Simulation summary

We ran PBE on the (001) surface of rutile SnO2 (P42/mnm) (4.9 Å film) and found that its VBM depth below vacuum is 6.23 eV. Measurements on SnO2 (P42/mnm) find an ionisation energy of 8.6 eV.
When an ultrathin sheet of InGaSe2 (P-3m1) (3-layer slab) is calculated with PBEsol+D3(BJ) (remark: doubtful), the VBM depth below vacuum is 5.33 eV.
When an ultrathin sheet of 3R-tungsten disulphide (R3m) (1-layer) is calculated with r²SCAN, the VBM depth below vacuum is 5.90 eV. Measurements on WS2 (R3m) find an ionisation energy of 5.74 eV (film, 1 layer).
We ran HSE06@PBE on the (11-20) face of YNaOS (P3m1) (4.2 Å thick layer) and found that its VBM depth below vacuum is 5.74 eV.
We ran HSE03 on the (110) face of chalcopyrite-type ZGP (5.8 Å thick layer) and found that its VBM depth below vacuum is 5.76 eV.
When the (100) surface of Li2AgSb (Cmcm) (12.1 Å film) is calculated with SCAN, the VBM depth below vacuum is 3.40 eV.
We ran LDA on the (11-20) face of PbCdSeTe (R3m) (6.5 Å thick layer) and found that its VBM depth below vacuum is 5.11 eV.
We ran HSE06@PBE on a sheet of YBr3 (C2/m) (2 layers) and found that its VBM depth below vacuum is 8.23 eV.
When the (110) face of B3 zinc(II) oxide (11.3 Å thick layer) is calculated with LDA, the VBM depth below vacuum is 6.27 eV. Experiment gives ZnO (P63mc) an ionisation energy of 7.82 eV (photothreshold).
When the (100) face of TiWO5 (Pmn21) (3.8 Å thick layer) is calculated with PBEsol, the VBM depth below vacuum is 6.89 eV.
When a (100)-cut slab of magnesium difluoride (~9 Å thick, outermost F replaced by H) is calculated with PBE, the VBM depth below vacuum is 6.53 eV.
We ran r²SCAN on the (010) surface of orthorhombic MgSiN2 (Pna21) (12.9 Å film) and found that its VBM depth below vacuum is 5.71 eV.
When the (11-20) face of Mg3ZnO4 (P3m1) (6.4 Å thick layer) is calculated with LDA, the VBM depth below vacuum is 5.70 eV.
We ran LDA on the (11-20) face of CuInPI (R3m) (18.6 Å thick layer) and found that its VBM depth below vacuum is 5.08 eV.
When the (100) face of Rh2O3(II)-type aluminium oxide (3.5 Å thick layer) is calculated with HSE06, the VBM depth below vacuum is 7.22 eV.
We ran PBEsol on the (100) face of KCdSb (P4/nmm) (14.4 Å thick layer) and found that its VBM depth below vacuum is 3.25 eV.
We ran r²SCAN on the (010) face of tantalum(V) oxide (Cmmm) (19.5 Å thick layer) and found that its VBM depth below vacuum is 5.87 eV.
We ran PBEsol on an ultrathin sheet of SnSb2Te4 (R-3m) (2-layer slab) and found that its VBM depth below vacuum is 4.72 eV.
We ran PBE+D3(BJ) on an ultrathin sheet of Ti2N2FBr (Pmm2) (1-layer) (remark: doubtful) and found that its VBM depth below vacuum is 6.55 eV.
When the (11-20) surface of CaCd2As2 (P-3m1) (4.5 Å film) is calculated with PBE, the VBM depth below vacuum is 4.70 eV.
We ran r²SCAN on the (010) face of marcasite-type osmium diphosphide (17.7 Å thick layer) and found that its VBM depth below vacuum is 5.65 eV.
We ran PBE on the (100) face of SnSi (Pmma) (H-passivated thin film, t = 6.4 Å) and found that its VBM depth below vacuum is 4.07 eV.
When the (100) face of InGaAlAs3 (Imm2) (10.3 Å thick layer) is calculated with PBEsol, the VBM depth below vacuum is 4.96 eV.
When the (010) surface of α-PbF2 (Pnma) (3.9 Å film) is calculated with PBE0@PBE, the VBM depth below vacuum is 8.28 eV.